## BaSrTe2 (R3m)
LDA results
average electron effective mass: 0.49 m₀

## cubic Cs₂NaFeCl₆
HISS results
maximum site-projected spin moment: 4.262 μ_B
lab value: ordered moment 3.4 μB (for Fe, 1.5 K, neutron powder diffraction)

## MgCd₃S₄ (P-43m)
LDA results
calculated E_gap: 1.35 eV

## Sn₃GeSi₁₀ (Cm), bismuth incorporated on the silicon sublattice (Bi(Si)) (site 9 of 10), 1 in 50
r²SCAN+SOC results
remark: doubtful: it includes the strain energy of another functional's geometry
substitution energy E_sub: 1.55 eV